Computed values

At the DFT (r2SCAN) level, triclinic Co2CuMn3O8 (P-1, no. 2) shows a maximum local magnetic moment of 3.27 Bohr magnetons, a Js of 0.32 T, a magnitude of the spin polarization at the Fermi level of 100 % and an energy advantage of parallel spin alignment over the best alternative arrangement of -92 meV per magnetic atom.

According to hybrid DFT (HSE06), triclinic lithium tetrafluoronickelate(II) (P1, no. 1) has a maximum local magnetic moment of 1.75 Bohr magnetons, a Js of 0.20 T and an energy advantage of parallel spin alignment over the best alternative arrangement of -11 meV per magnetic atom.

At the DFT-PBE level, rhombohedral Cr2F12Ni3 (R-3, no. 148) shows a maximum local magnetic moment of 2.22 Bohr magnetons, a Js of 0.00 T and an energy advantage of parallel spin alignment over the best alternative arrangement of -38 meV per magnetic atom.

According to DFT-PBE, rhombohedral Al3Ti2Zn9Zr4 (R-3m, no. 166) has a maximum local magnetic moment of 0.82 Bohr magnetons, a Js of 0.15 T, a magnitude of the spin polarization at the Fermi level of 33 % and an energy advantage of parallel spin alignment over the best alternative arrangement of 2 meV per magnetic atom.

According to DFT (r2SCAN), monoclinic Cu2O3Tl2 (C2/m, no. 12) (remark: the magnetic order is undecided) has a maximum local magnetic moment of 0.31 Bohr magnetons, a Js of 0.09 T, a magnitude of the spin polarization at the Fermi level of 16 % and an energy advantage of parallel spin alignment over the best alternative arrangement of 3 meV per magnetic atom.

At the r²SCAN+U level, Cu2AlCrO4 (P-3m1) shows a maximum local magnetic moment of 2.40 Bohr magnetons, a Js of 0.00 T and an energy advantage of parallel spin alignment over the best alternative arrangement of -32 meV per magnetic atom.

According to DFT (r2SCAN), CrRh (Pmma) has a maximum local magnetic moment of 2.76 Bohr magnetons, a Js of 0.00 T, a magnitude of the spin polarization at the Fermi level of 0.0 % and an energy advantage of parallel spin alignment over the best alternative arrangement of -463 meV per magnetic atom.

At the DFT (r2SCAN) level, GdNpO4 (P4/mmm) (remark: the magnetic order is undecided) shows a maximum local magnetic moment of 6.87 Bohr magnetons, a Js of 1.36 T and an energy advantage of parallel spin alignment over the best alternative arrangement of 0.0 meV per magnetic atom.

According to DFT (r2SCAN), Gd2Rh4CdPb (P4/mmm) has a maximum local magnetic moment of 7.04 Bohr magnetons, a Js of 1.11 T, a magnitude of the spin polarization at the Fermi level of 10 % and an energy advantage of parallel spin alignment over the best alternative arrangement of 1 meV per magnetic atom.

At the r²SCAN+U level, orthorhombic calcium ferrate(IV) (Imma, no. 74) shows a maximum local magnetic moment of 3.48 Bohr magnetons, a Js of 0.87 T and a magnitude of the spin polarization at the Fermi level of 100 %. When CaFeO3 (Pnma) is measured, the ordered moment is 3.5 μB (for Fe, the larger of two Fe moments, in a spiral model, at 15 K, by neutron diffraction, on a powder).

At the DFT (r2SCAN) level, tetragonal EuGe3Pt (I4mm, no. 107) shows a maximum local magnetic moment of 6.81 Bohr magnetons, a Js of 0.00 T, a magnitude of the spin polarization at the Fermi level of 0.0 % and an energy advantage of parallel spin alignment over the best alternative arrangement of -3 meV per magnetic atom. In the lab, it shows a saturation moment per atom of 1.3 μB (BaNiSn3-type tetragonal, single crystal, in a saturating field, 1.85 K, magnetisation).

At the r²SCAN+U level, monoclinic FeNa2O3 (C2/m, no. 12) shows a maximum local magnetic moment of 3.28 Bohr magnetons, a Js of 0.00 T and an energy advantage of parallel spin alignment over the best alternative arrangement of -64 meV per magnetic atom.

At the DFT (r2SCAN) level, hexagonal nickel carbodiimide (P6_3/mmc, no. 194) shows a maximum local magnetic moment of 1.48 Bohr magnetons, a Js of 0.00 T and an energy advantage of parallel spin alignment over the best alternative arrangement of -154 meV per magnetic atom.

At the r²SCAN+U level, orthorhombic Mn2NaO4 (Cmcm, no. 63) shows a maximum local magnetic moment of 2.99 Bohr magnetons, a Js of 0.00 T, a magnitude of the spin polarization at the Fermi level of 0.0 % and an energy advantage of parallel spin alignment over the best alternative arrangement of -10 meV per magnetic atom.

At the r²SCAN+rVV10 level, TlGdS2 (R-3m) shows a maximum local magnetic moment of 6.97 Bohr magnetons, a Js of 0.00 T and an energy advantage of parallel spin alignment over the best alternative arrangement of -3 meV per magnetic atom.

At the DFT (r2SCAN) level, cubic antiperovskite manganese copper nitride (remark: the magnetic order is undecided) shows a maximum local magnetic moment of 3.18 Bohr magnetons, a Js of 2.04 T, a magnitude of the spin polarization at the Fermi level of 6 % and an energy advantage of parallel spin alignment over the best alternative arrangement of 2 meV per magnetic atom. Experimentally, Mn3CuN (tetragonal, P4/mmm) has an ordered moment of 1.12 μB (for Mn, Mn III site, approximate).

According to DFT (r2SCAN), cubic CoMnTi2 (Fm-3m, no. 225) has a maximum local magnetic moment of 0.81 Bohr magnetons, a Js of 0.00 T, a magnitude of the spin polarization at the Fermi level of 0.0 % and an energy advantage of parallel spin alignment over the best alternative arrangement of -21 meV per magnetic atom.

At the DFT (r2SCAN) level, orthorhombic CoLi2OS (Pmma, no. 51) shows a maximum local magnetic moment of 2.29 Bohr magnetons, a Js of 0.00 T and an energy advantage of parallel spin alignment over the best alternative arrangement of -88 meV per magnetic atom.

According to DFT (r2SCAN), orthorhombic MgO3V (Pnma, no. 62) has a maximum local magnetic moment of 0.82 Bohr magnetons, a Js of 0.25 T, a magnitude of the spin polarization at the Fermi level of 100 % and an energy advantage of parallel spin alignment over the best alternative arrangement of 5 meV per magnetic atom.

According to DFT (r2SCAN), tetragonal strontium ferromolybdate (I4/m, no. 87) has a maximum local magnetic moment of 3.74 Bohr magnetons, a Js of 0.38 T, a magnitude of the spin polarization at the Fermi level of 100 % and an energy advantage of parallel spin alignment over the best alternative arrangement of 116 meV per magnetic atom. As measured, it has a saturation magnetisation of 0.25 T (298 K).

According to r²SCAN+U, SrCo2SbO6 (P312) (remark: the magnetic order is undecided) has a maximum local magnetic moment of 2.57 Bohr magnetons, a Js of 0.26 T and an energy advantage of parallel spin alignment over the best alternative arrangement of 0.0 meV per magnetic atom.

At the r²SCAN+U level, orthorhombic BaFe4InO7 (Imm2, no. 44) shows a maximum local magnetic moment of 3.53 Bohr magnetons, a Js of 0.00 T and an energy advantage of parallel spin alignment over the best alternative arrangement of -51 meV per magnetic atom.

According to hybrid DFT (HSE06), orthorhombic CrH2ORb (Ama2, no. 40) has a maximum local magnetic moment of 2.13 Bohr magnetons, a Js of 0.00 T and an energy advantage of parallel spin alignment over the best alternative arrangement of -74 meV per magnetic atom.

According to DFT (r2SCAN), CeFe2Si2 (I4/mmm) has a maximum local magnetic moment of 2.70 Bohr magnetons, a Js of 0.84 T, a magnitude of the spin polarization at the Fermi level of 49 % and an energy advantage of parallel spin alignment over the best alternative arrangement of 20 meV per magnetic atom.